* Fe3Co3Cu4 [P3m1]: MACE-MPA-0 (machine-learned potential) bulk elastic modulus 130 GPa
* Li7Sn [P-1]: r²SCAN bulk elastic modulus 20 GPa
* Li5PSe [P4/mmm]: MACE-MPA-0 (machine-learned potential) bulk elastic modulus 42 GPa
* Sr2UNiO6 [Fm-3m]: r²SCAN (remark: doubtful) bulk elastic modulus 135 GPa
* VRh2 [I4/mmm]: HSE bulk elastic modulus 263 GPa
* Ca2RuAsO6 [C2/m]: MACE-MPA-0 (machine-learned potential) bulk elastic modulus 156 GPa
* Ag2PtF6 [P-3m1]: PET-MAD-S 1.6 (machine-learned potential) (remark: doubtful: the cell is unstable against strain in DFT) bulk elastic modulus 61 GPa
* CaYCo2Si [Imm2]: MACE-MPA-0 (machine-learned potential) (remark: doubtful: it relaxed to a cell whose proportions differ from the given one's by over 8%) bulk elastic modulus 84 GPa
* BS [P-3m1]: r2SCAN+D3(BJ) bulk elastic modulus 59 GPa [measured: BS (rhombohedral r-BS, R-3m): bulk modulus 42.2 GPa (powder, 300 K, synchrotron X-ray diffraction in diamond anvil cell)]
* ScZrBi [I4/mmm]: MACE-MPA-0 (machine-learned potential) bulk elastic modulus 73 GPa
* Sr3TiSnO7 [I4mm]: rigid-ion Morse (force field) bulk elastic modulus 129 GPa
* AgIn2BiSe2 [I-4m2]: PET-MAD-S 1.6 (machine-learned potential) bulk elastic modulus 43 GPa